First-principles data

1. Pd1 Te6 V2 (C2/m, #12): r2SCAN+rVV10 resistivity–mean free path product along the worst axis 136 ×10⁻¹⁶ Ω m²
2. Os1 P4 Ru1 (P2/m, #10): HSE06 calculated band gap 1.2 eV
3. Mn1 Sb2 Yb1 (P4/nmm, #129): r²SCAN (remark: metallic, and in good metals electrons carry most of the heat) K/G 1.38, compressional wave velocity 3.38 km/s, transverse acoustic velocity 2.05 km/s, Debye sound velocity vD 2.26 km/s, Debye temperature θD 231 K, minimum lattice thermal conductivity 0.49 W/(m K); vs experimental value: Debye temperature 204 K (tetragonal layered, single crystal, calorimetric, low-temperature specific heat in 9 T)
4. TiAl8 (I4/mmm): r²SCAN (remark: metallic, and in good metals electrons carry most of the heat) K/G 4.31, compressional wave velocity 6.48 km/s, transverse acoustic velocity 2.73 km/s, Debye sound velocity vD 3.08 km/s, Debye temperature θD 365 K, minimum lattice thermal conductivity 1.0 W/(m K)